Computed values

europium diselenide [No. 140] by r²SCAN0 -> cell length a 6.413 angstrom, lattice parameter c 7.868 angstrom [lab value: a = 6.396, c = 7.859 Å (tetragonal, single crystal, 273 K, single-crystal X-ray diffraction)]
bismuth selenoiodide [No. 62] by PBE (remark: it relaxed far from the starting structure) -> V/N 38 A^3/atom [lab value: volume 32.34 Å³/atom (293 K, diffraction)]
low-temperature argyrodite Ag8SnSe6 by OFR2 -> calculated band gap 0.1 eV [lab value: band gap 0.8 eV (powder, optical absorption)]
Mn2Al3Si3O11(OH)3 [No. 11] by LDA -> V/N 9 A^3/atom [lab value: volume 9.33 Å³/atom (diffraction)]
hexagonal perovskite Ba5Nb4O15 by LDA -> cell length a 5.716 angstrom, lattice parameter c 11.593 angstrom [lab value: a = 5.79, c = 11.75 Å (Ba5Ta4O15 type)]
blue bronze K3Mo10O30 by BEEF-vdW -> E_form -2.0 eV per atom
Cs2AgBiCl6 double perovskite [Fm-3m] by r²SCAN0 -> K_0 28 GPa
NaAlGe [P4/nmm] by r²SCAN -> E_form -0.3 eV per atom
α-bismuth triborate [No. 5] by revTPSS -> calculated smallest valence-to-conduction band separation at the same k-point 4.46 eV
Ba3Gd2P4S16 [No. 60] by PBE0 -> calculated band gap 4.2 eV
Na2Ti2As2O [No. 139] by optB86b-vdW -> site-resolved spin magnetic moment of Ti 0.07 Bohr magnetons
K2CuGa3Se6 [No. 15] by r²SCAN0 -> calculated band gap 3.3 eV
zinc-blende AlAs [F-43m] by r²SCAN+rVV10 -> cohesive energy per atom 4.01 eV per atom [lab value: cohesive energy 3.78 eV per atom (bulk 3D crystal)]
antifluorite magnesium germanide by r²SCAN0 -> isotropic modulus of rigidity 52.2 GPa, polycrystalline elastic modulus E 121 GPa, isotropic Poisson's ratio 0.154, second-order elastic constant C11 130 GPa, second-order elastic constant C12 22.0 GPa, second-order elastic constant C13 22.0 GPa [lab value: shear modulus 46.9 GPa (single crystal, isotropic average of measured single-crystal elastic constants), C11 117.9 GPa (sound velocities), C12 23 GPa (sound velocities)]
Ba6Al4(B6O13)(B6O14)(BO3)2 [No. 2] by optB88-vdW -> V/N 13 A^3/atom [lab value: volume 12.44 Å³/atom (290 K, diffraction)]
tetragonal Fe2B [I4/mcm] by PBEsol -> cell length a 4.984 angstrom, lattice parameter c 4.156 angstrom [lab value: a = 5.109, c = 4.249 Å (tetragonal I4/mcm, 0 K)]